First-principles data

Within DD-RSH-CAM, a neutral native oxygen interstitial in AgBiO₈W₂ (space group No. 82) (supercell size: 24 atoms) is found to have a calculated max. energy gap near E_F of 2.930 eV and a calculated energy gap between occupied and unoccupied states of 1.612 eV. Within HSE, substitutional bismuth on the indium site in h-InO₃Y (sublattice concentration 1/6) is found to have a calculated max. energy gap near E_F of 2.926 eV and a calculated energy gap between occupied and unoccupied states of 2.926 eV. In the lab, undoped InO3Y (P63cm) shows a band gap of 3.8 eV (powder, diffuse reflectance edge). Sn3Si5 (space group P-4m2) was studied in HSE, where its calculated max. energy gap near E_F equals 0.680 eV and its calculated energy gap between occupied and unoccupied states equals 0.680 eV. Within GGA-PBEsol, substitutional platinum on the manganese site in Ca₂MnO₆Sb (space group No. 11) (sublattice concentration 1/4) (remark: not the ground state) is found to have a calculated max. energy gap near E_F of 0.236 eV and a calculated energy gap between occupied and unoccupied states of 0.000 eV. Within HSE, neutral antisite chlorine on the astatine sublattice in AtCl₅La₂ (space group No. 6) (supercell size: 32 atoms) (remark: doubtful: this method may have relaxed the cell to another structure than the given one) is found to have a calculated max. energy gap near E_F of 3.849 eV and a calculated energy gap between occupied and unoccupied states of 3.849 eV. CsH₂O₂P (space group No. 62) was studied in DD-r2SCANH, where its calculated max. energy gap near E_F equals 9.323 eV and its calculated energy gap between occupied and unoccupied states equals 9.323 eV. Neutral interstitial fluorine in CuH₂O₅Se (space group No. 2) (supercell size: 36 atoms) was studied in HSE (remark: doubtful), where its calculated max. energy gap near E_F equals 1.817 eV. BaIn₂Ir₄Sn₄ (space group No. 121) was studied in MS1, where its calculated max. energy gap near E_F equals 0.215 eV and its calculated energy gap between occupied and unoccupied states equals 0.215 eV. Hf₄S₃Se₇Sn (space group No. 156) was studied in MGGAC, where its calculated max. energy gap near E_F equals 1.040 eV and its calculated energy gap between occupied and unoccupied states equals 1.040 eV. Substitutional bromine on the oxygen site (site 4 of 4) in O₄TiV (space group No. 11) (sublattice concentration 1/16) was studied in HISS (remark: doubtful), where its calculated max. energy gap near E_F equals 3.373 eV. Substitutional selenium on the sulfur site in Ag₂In₂STe₃ (space group No. 5) (sublattice concentration 1/4) was studied in CAM-B3LYP, where its calculated max. energy gap near E_F equals 3.434 eV and its calculated energy gap between occupied and unoccupied states equals 3.434 eV. Within DD-RSH-CAM, substitutional arsenic on the nitrogen site (next to 1 Ge and 3 Sc) in GeN₈Sc₆Zn (space group No. 111) (sublattice concentration 1/16) is found to have a calculated max. energy gap near E_F of 2.804 eV and a calculated energy gap between occupied and unoccupied states of 2.804 eV. Substitutional gold on the silver site in chalcopyrite AgGaTe₂ (sublattice concentration 1/8) was studied in HSEsol, where its calculated max. energy gap near E_F equals 0.984 eV and its calculated energy gap between occupied and unoccupied states equals 0.984 eV. Experiment gives undoped AgGaTe2 (chalcopyrite, I-42d) a band gap of 1.32 eV (direct). Neutral antisite magnesium on the zinc sublattice (site 2 of 7) in MgS₇TeZn₇ (space group No. 1) (supercell size: 32 atoms) was studied in GGA-PBEsol, where its calculated max. energy gap near E_F equals 1.113 eV and its calculated energy gap between occupied and unoccupied states equals 1.113 eV. Substitutional tantalum on the titanium site in AlAuTi (space group No. 216) (sublattice concentration 1/8) was studied in HSE, where its calculated max. energy gap near E_F equals 0.998 eV and its calculated energy gap between occupied and unoccupied states equals 0.000 eV. Si substituting for Ge in PdGeSe3 (space group C2/m) (1 in 6) was studied in HSE, where its calculated max. energy gap near E_F equals 1.692 eV and its calculated energy gap between occupied and unoccupied states equals 1.692 eV.